At the r2SCAN meta-GGA level, SrZnAsF (P4/nmm, No. 129) shows a lattice thermal conductivity in its best direction at 300 K by the Boltzmann equation in r2SCAN of 4.87 W/(m K).
According to Meep, on r2SCAN+rVV10, PtSbTe (P213) has a wire-grid extinction ratio at 193 nm of 16.9 dB and a wire-grid transmittance at 193 nm of 29 %.
According to r2SCAN meta-GGA, mullite-type BiMn₂O₅ has a bulk modulus of 149 GPa. Experiment gives BiMn2O5 (Pbam) a bulk modulus of 138 GPa (synchrotron powder XRD in diamond anvil cell).
At the r2SCAN with the coupling to phonons level, ZrRu3B (Pm-3m) shows a Sommerfeld coefficient γ in r2SCAN, with any correction for spin-orbit coupling of 6.07 mJ/(mol K²).
According to r2SCAN meta-GGA, AgCuAl2O4 (P-6m2) has a net magnetic moment of 0.00 μB/atom.
At the r2SCAN+rVV10 level, double perovskite La₂MgGeO₆ shows a density of 6.73 g/cm³, an energy above competing phases of -49 meV/atom and a cohesive energy of 6.34 eV/atom.
According to r2SCAN+rVV10, the (211) surface of Hg₈Bi (I4/mmm, No. 139) has a surface energy of 0.38 J/m2.
At the r2SCANh, of the electrons alone, at long wavelengths level, brizziite (NaSbO₃) shows a birefringence of 0.190 and a refractive index of 1.729. In the lab, it shows a size of the birefringence of 0.21 (at 589 nm, optically negative, rotary compensator) and a refractive index of 1.75 (powder, commercial grade, about 95% pure).
According to HSE06, without spin-orbit coupling, Be₂C (Fm3̄m, No. 225) has a calculated band gap in the photodiode of 1.91 eV.
At the r2SCAN, from the Fermi surface level, Ag3Sb (Fm-3m) shows a mean plasma frequency of 3.55 eV.
According to Ziman's formula (on r2SCAN's electron-phonon coupling, with PBEsol's spin-orbit correction), Ti5GaSb3 (P63/mcm) has a rise of the phonon-limited resistivity with temperature at 300 K of 0.375 % per K.
According to HSE06+D3, Pb₂Bi₂Te₄S (P3̄m1, No. 164) has a net magnetic moment of 0.00 μB/atom.